First-principles data

Crystal & Symmetry & Case & Method & Remark & Result & measured \\
\hline
Cu$_4$OCl$_2$ & I4/mmm & at 6 GPa & GGA-PBEsol & - & volume 13.4 Å³ per atom & - \\
Re$_2$Nb$_2$Se$_7$Te & Pm & - & r2SCAN+rVV10 & - & density of states within about 0.4 eV of the Fermi level 0.493 states/eV per atom & - \\
SnOsO & Pmn2$_1$ & +1.2% biaxial strain in the (001) plane & GGA-PBE & - & theoretical smallest direct gap 0.455 eV & - \\
Al$_4$SnZnO$_8$ & C2/m & - & GGA-PBEsol & - & shortest distance from Sn to its first shell of neighbours 2.277 Å; longest distance from Sn to its first shell of neighbours 2.285 Å & - \\
Rh & Fm-3m & at 7.5 GPa & MEAM (force field) & - & volume 13.4 Å³ per atom & Rh (Fm-3m) at ambient pressure: volume = 13.75 Å³/atom (diffraction) \\
WS$_2$ & P6$_3$/mmc & +1.5% uniaxial strain along [1-100] & LDA & - & volume 17.0 Å³ per atom & unstrained WS2 (P63/mmc): volume = 17.68 Å³/atom (diffraction) \\
TiHf$_2$CN$_2$ & Imm2 & - & PET-OMat-S (machine-learned potential) & - & shear modulus (Hill average) 156.9 GPa; Young's modulus (Hill average) 388.0 GPa; Poisson's ratio (Hill average) 0.236; longitudinal speed of sound in a polycrystal 6.469 km/s; transverse speed of sound in a polycrystal 3.800 km/s; elastic Debye temperature 558.4 K & - \\
W$_4$S$_3$Se$_4$Te & P3m1 & - & rev-vdW-DF2 & - & theoretical band gap 0.61 eV & - \\
rutile SnO$_2$ & - & +1.5% uniaxial strain along [001] & MACE-MPA-0 (machine-learned potential) & - & lowest optical phonon at the zone centre (negative if imaginary) 114.6 cm⁻¹ & - \\
Al$_2$SeS & P-6m2 & - & r2SCAN+rVV10 & - & mean electron effective mass 0.51 electron masses & - \\
NbKO$_3$ & P4mm & - & GGA-PBEsol & - & lowest optical phonon at the zone centre (negative if imaginary) -113.4 cm⁻¹; mean electronic relative permittivity 5.806; long-wavelength refractive index (mean over directions) 2.409; birefringence (extraordinary less ordinary index) -0.217 & NbKO3 (Amm2): electronic permittivity = 4.69, refractive index = 2.2 (single crystal, at 633 nm); NbKO3 (orthorhombic, Amm2): size of the birefringence = 0.1323 (single crystal, at 1064 nm) \\
InSc$_3$Y$_2$N$_6$ & Cm & -3.6% biaxial strain in the (001) plane & GGA-PBE & doubtful: the gap is so narrow that the bands may be inverted & hole mass (harmonic mean over directions) 0.414 m_e & - \\
Ca$_4$MnS$_5$ & P-6m2 & - & SevenNet-l3i5 (machine-learned potential) & - & volume 26.9 Å³ per atom & - \\
Na2MnCl4 & Pbam & +3% uniaxial strain along [001] & HSE06 & - & net magnetic moment 0.71 μB per atom & - \\
ReMoSe$_4$ & P-6m2 & - & MS2 & - & density of states within about 0.2 eV of the Fermi level 0.608 states/eV per atom; largest spin moment on one atom 0.022 μB & - \\
CuMgO2 & P-6m2 & biaxially strained by +1% in the (0001) plane & r²SCAN & - & theoretical band gap 0.00 eV & - \\